DFT-r2SCAN predicts that Ga3Al4As2Sb5 (P1) has an a-axis length of 4.262 angstrom, a lattice constant b of 7.372 angstrom and a length of lattice vector c of 12.77 angstrom. DFT-r2SCAN gives InGa5Al2N2P6 (#8) a mean nearest-neighbor distance d_NN(Ga) of 2.124 angstrom and a mean nearest-neighbor distance d_NN(In) of 2.453 angstrom. r2SCAN+SOC predicts that the (001) face of RuRh2 (#139) (17.0 Å thick) has an E_vac − E_F of 4.80 eV. DFT-HSE06 predicts that the (10-10) face of Fe2Co3Ge (#164) (10.3 Å thick) has an E_vac − E_F of 4.28 eV. HISS predicts that ZrTiSn (I4/mmm) (remark: doubtful) has a total magnetic moment per atom of 0.43 μ_B/atom. DFT-HSE06 predicts that Cs2AlHF4 (#123) has a ρ_calc of 3.650 g/cm³, a mean nearest-neighbour distance of 2.129 angstrom, an a-axis length of 6.654 angstrom, a length of lattice vector c of 3.800 angstrom, a mean nearest-neighbor distance d_NN(F) of 1.796 angstrom and a mean nearest-neighbor distance d_NN(H) of 1.900 angstrom. r2SCAN-L predicts that a neutral Cu interstitial in Fr2AgF6 (Fm-3m) (36-atom cell) (remark: doubtful: the average over energy may be far from the value at the Fermi level itself, and can even change the other way) has an average DOS within approximately ±0.4 eV of the Fermi level of 0.142 states/eV per atom. DFT-PBEsol predicts that the (110) face of LaOH (#216) (7.9 Å thick) has a valence band maximum below the vacuum level of 4.33 eV. DFT (LDA) predicts that the (11-20) face of Ga3AlN2P2 (#160) (7.0 Å thick) has a computed direct band gap of 0.920 eV. PBEsol+U gives a neutral zinc interstitial (Zn_i) in ordered Mg0.25Zn0.75O (#9) (periodic cell with 32 atoms) (remark: doubtful) a computed widest band gap in the vicinity of the Fermi level of 0.977 eV. When Mg0.25Zn0.75O (alloy, wurtzite, P63mc) is measured, the band gap is 3.8 eV (film, 300 K, optical absorption). DFT-PBEsol predicts that the (001) face of Fr5HF4 (#87) (6.1 Å thick) has a computed band-gap energy of 2.52 eV. DFT-PBEsol gives Zr substituting for Sr in SrCaGe (P31m) (1 in 9) a M_tot per cell of 1.926 Bohr magnetons and a largest local magnetic moment (spin contribution) of 0.644 Bohr magnetons. LAK gives HfZrSi2 (Pmc21) an average DOS within approximately ±0.4 eV of the Fermi level of 0.258 states/eV per atom. DFT-HSE06 predicts that gadolinium on the titanium site (Gd_Ti) in TiS (#194) (1 in every 18 substituted) has an average DOS within approximately ±0.4 eV of the Fermi level of 0.300 states/eV per atom, a degree of spin polarisation around E_F of -8.71 %, a M_tot per cell of 5.376 Bohr magnetons and a largest local magnetic moment (spin contribution) of 6.919 Bohr magnetons. EAM (force field) gives CoCu2Al4 (#8) an incompressibility of 96 GPa. DFT-r2SCAN gives the (11-20) face of HfTa3C2As2 (#156) (8.3 Å thick) an E_vac − E_F of 4.15 eV. DFT-r2SCAN gives niobium on the zirconium site (Nb_Zr) (next to 6 Hf and 6 Zr) in HfZr2 (#189) (1 in every 24 substituted) an a-axis length of 5.576 angstrom, a length of lattice vector c of 5.116 angstrom, a ⟨d_NN⟩ (dopant site, 12-fold coordination) of 3.163 angstrom and a ΔV_atom/V_atom of -0.704 %. PET-OMat-S (machine-learned potential) predicts that Hf5ZrN6 (#174) has an average volume per atom of 12.9 Å3/atom. DFT-HSE06 gives arsenic on the sulfur site (As_S) (site 3 of 3) in MgCdSSe (#156) (1 in every 9 substituted) a computed widest band gap in the vicinity of the Fermi level of 1.038 eV, a computed highest occupied to lowest unoccupied eigenvalue gap of 1.038 eV, a M_tot per cell of 1 Bohr magnetons and a largest local magnetic moment (spin contribution) of 0.400 Bohr magnetons. TASK gives Ti4In (#71) an average DOS within approximately ±0.2 eV of the Fermi level of 0.884 states/eV per atom. DFT-PBEsol gives a neutral manganese vacancy defect (Vac_Mn) in MnNiZn6 (#123) (periodic cell with 32 atoms) an average DOS within approximately ±0.4 eV of the Fermi level of 0.392 states/eV per atom, a degree of spin polarisation around E_F of -12.91 %, a M_tot per cell of 8.339 Bohr magnetons and a largest local magnetic moment (spin contribution) of 2.939 Bohr magnetons. DFT-PBEsol gives Cu4Hg2Si2S4TeSe3 (P1) an E_f of -0.32 eV per atom. DFT-HSE06 predicts that a neutral iridium vacancy defect (Vac_Ir) (site 2 of 3) in Y2Ir4GeSi3 (#115) (periodic cell with 30 atoms) has an average DOS within approximately ±0.4 eV of the Fermi level of 0.396 states/eV per atom. DFT-PBEsol predicts that gallium on the aluminum site (Ga_Al) in Sc6Al2CO (#225) (1 in every 8 substituted) has an average DOS within approximately ±0.4 eV of the Fermi level of 0.452 states/eV per atom. DFT-r2SCAN predicts that a neutral sodium-on-chromium antisite defect (Na_Cr) in ureyite (NaCrSi2O6) (periodic cell with 40 atoms) has an avg. 1NN radial relaxation around the defect (+ outward, − inward) of 0.211 angstrom and a largest atomic shift in the host crystal of 0.311 angstrom. DFT-PBEsol predicts that a neutral Al vacancy in ScAl2P3 (P-6m2) (24-atom cell, from the pure elements) has a defect formation energy of 3.25 eV. HSE06+D3(BJ) gives a 2D slab of Ge3As2P (#12) (1-layer slab) (remark: doubtful: it includes the strain energy of another functional's geometry) an E_f of 0.09 eV per atom. MS-PBEl predicts that germanium on the gallium site (Ge_Ga) (site 1 of 3) in In3Ga3P5As (#6) (1 in every 6 substituted) (remark: doubtful: it includes the strain energy of another functional's geometry) has a substitution energy E_sub of 1.37 eV. MS2 gives a neutral sulfur vacancy defect (Vac_S) (site 2 of 5) in Cd6S5Se (#8) (relative to the pure elements, supercell of 36 atoms) (remark: doubtful: it includes the strain energy of another functional's geometry) a defect formation energy of 2.79 eV. DFT-PBEsol gives the (100) face of SrCoSi (#129) (5.8 Å thick) an E_vac − E_F of 2.63 eV. rVV10 predicts that a 2D slab of ZrPt2S2Se4 (#8) (2 ML) (remark: doubtful) has a valence band maximum below the vacuum level of 5.69 eV. DFT (LDA) predicts that cobalt on the nickel site (Co_Ni) (site 1 of 4) in Mn2Fe5Ni7 (#123) (Co doping level: 14.3%) has an average DOS within approximately ±0.4 eV of the Fermi level of 1.223 states/eV per atom, a degree of spin polarisation around E_F of -1.60 %, a M_tot per cell of 16.21 Bohr magnetons and a largest local magnetic moment (spin contribution) of 2.389 Bohr magnetons.